DFT results

r²SCAN+D4 predicts that anticotunnite Li₂O (remark: without LO-TO splitting) has a top zone-centre optical mode of 692 1/cm. In experiments on Li2O (antifluorite, Fm-3m), the highest zone-centre phonon is 520 cm⁻¹ (powder, Raman spectroscopy). PET-MAD-S 1.6 (machine-learned potential) predicts that rock-salt PbSe (pressurized to 2 GPa) has an atomic volume of 28 Å3/atom. Measurements on PbSe (Fm-3m) at ambient pressure find a volume of 28.67 Å³/atom (298 K, diffraction). BEEF-vdW gives B20 RuGe in P2₁3 (ε_[111] = -1%, uniaxial) a ΔE vs. the undeformed cell of 1.321 meV atom⁻¹ and a uniaxial tensile stress (negative in compression) of -2.759 GPa. DFT-r2SCAN gives IrPd₅Mo₂ in Amm2 (applied [100]–[001] shear of +3.38%) a calculated band-gap energy of 0.0 eV.